Compound  Space group  Case  experiment  Theory  Remark  Volume per atom [Å³ per atom]
monoclinic La₄PdO₇  C2/m, No. 12  -  volume = 15.51 Å³/atom (diffraction)  MACE-MPA-0+D3(BJ) (machine-learned potential)  -  15.5
tetragonal Nb₅V₂  I4/mmm, No. 139  under biaxial strain of -2.4% in the (001) plane  -  SevenNet-l3i5 (machine-learned potential)  -  16.6
hexagonal ZrAgAl  P6̄2m, No. 189  -  -  r2SCAN meta-GGA  -  18.7
orthorhombic sodium hydrogen selenide  Ama2, No. 40  -  -  rev-vdW-DF2  -  22.6
hexagonal Ba₃As₂P  P6̄2m, No. 189  -  -  rMS-RPBEl  -  36.1
Ta2NbSiC4  P3m1  -  -  TM  -  13.0
ZrSnPtS6  P3m1  -  -  r2SCAN+rVV10  -  21.5
triclinic ScAgSn₂Se₄  P1̄, No. 2  P1̄ ordering  -  GGA-PBEsol  -  23.7
trigonal Ag₃Sn₄  P3̄m1, No. 164  -  -  GGA-PBEsol  -  23.2
monoclinic Ba₂Li₄Sn₂SeS₅Te₂  Cm, No. 8  -  -  GGA-PBEsol  -  25.6
monoclinic Sr₃Ca₃Sn₁₀  C2, No. 5  -  -  HSE12s  -  30.4
tetragonal NbAg₃  P4/nmm, No. 129  uniaxial strain ε = -1.5% along [001]  -  r2SCAN meta-GGA  -  17.3
rhombohedral Sn₅S₂SeTe₂  R3̄m, No. 166  under biaxial strain of +0.8% in the (0001) plane  -  PET-OMAD-S (machine-learned potential)  -  27.1
orthorhombic Ti₃V₂Mn₃  Immm, No. 71  -  -  MACE-MPA-0 (machine-learned potential)  -  13.3
monoclinic C₅H₈F₄N₂O  C2/c, No. 15  P = 1 GPa  C5H8F4N2O (C2/c) at ambient pressure: volume = 9.04 Å³/atom (93 K, diffraction)  r2SCAN+D3(BJ)  -  8.2
Zr2Pt6B  Fm-3m  -  -  PET-MAD-S 1.6 (machine-learned potential)  -  15.7
monoclinic V₂Co₃Pt  C2, No. 5  -  -  PET-OMat-S (machine-learned potential)  -  12.3
orthorhombic Pt₅Cu₂Al₇  Cmmm, No. 65  -  -  PET-OMat-S (machine-learned potential)  -  14.3
monoclinic Fe₄Pt₃Ni  C2/m, No. 12  -  -  GGA-PBEsol  -  12.8
tetragonal Sr₄CdS₅  I4/m, No. 87  -  -  GGA-PBEsol  -  25.3
cubic carbon dioxide  Pa3̄, No. 205  -  volume = 14.82 Å³/atom (150 K, diffraction)  r2SCAN+D3(BJ)  -  13.5
Cu2HgGeS2Te2  C2  -  -  SevenNet-l3i5 (machine-learned potential)  -  24.6
tetragonal SrCu₂O₂  I4₁/amd, No. 141  uniaxial strain ε = +1.5% along [110]  -  rigid-ion Morse (force field)  doubtful: it relaxed to a cell whose proportions differ from the given one's by over 8%  13.7
triclinic C₃₀H₃₂N₂O₂  P1̄, No. 2  P = 1 GPa  C30H32N2O2 (P-1) at ambient pressure: volume = 9.14 Å³/atom (293 K, diffraction)  r2SCAN+D3(BJ)  -  7.9
SrMnBi2  I-4m2  at 3 GPa  SrMnBi2 (I4/mmm) at ambient pressure: volume = 30.32 Å³/atom (diffraction)  HSE06 hybrid DFT  -  28.6
monoclinic Cd₄HgTe₂Se₃  Cm, No. 8  under biaxial strain of +3% in the (100) plane  -  r2SCAN meta-GGA  -  32.5
Hg3Sn2Se5  I4/mmm  -  -  GGA-PBEsol  -  24.1
rock-salt GaTe  Fm-3m  +0.75% uniaxial strain along [001]  unstrained GaTe (C2/m): volume = 29.94 Å³/atom (diffraction)  HSE06 hybrid DFT  -  25.1
monoclinic Ba₂BiTaO₆  C2/m, No. 12  -  -  MACE-MPA-0+D3(BJ) (machine-learned potential)  -  16.0
SnHfSSe3  Pm  -  -  rVV10  -  26.2
hexagonal lithium peroxide  P6₃/mmc, No. 194  -  volume = 8.37 Å³/atom (diffraction)  ωB97X  -  8.2
AuBSe2  I-42d  -  -  r2SCAN meta-GGA  -  19.0